DFT results

(0001)-oriented 2H-Ag surface by r2SCAN -> surface energy 0.9 J/m2 [experiment: Ag (Fm-3m): mean surface energy 1.14 J/m²]
ZrSe2 in P63/mmc by optB86b-vdW -> formation energy -1.3 eV/atom
CsK₂BN₂ in I4/mmm by HSE06 -> calculated band gap 3.0 eV
CsAu in Fm3̄m by r2SCAN -> volume 48 Å³/atom [experiment: CsAu (Pm-3m): volume 38.60 Å³/atom (293 K, diffraction)]
Cs₂Li₃TlO₄ in Ibam by r2SCAN -> magnetic moment 0.0 μB/atom
In₂PAs on −0.4%-strained AlGa₃Sb₄ (anion first) by our DFT code (r2SCAN) (remark: positive if it keeps its carrier in the second material) -> valence band offset 0.474 eV, conduction band offset -0.655 eV
Be-doped GaP (1×10¹⁵ cm⁻³) under +0.45% strain by VASP (r2SCAN) -> binding energy 46.5 meV, rms radius 2.43 nm
orthorhombic AgAlO₂ by r2SCAN -> depth of the self-trapped hole's level 1.80 eV, hole self-trapping energy 0.63 eV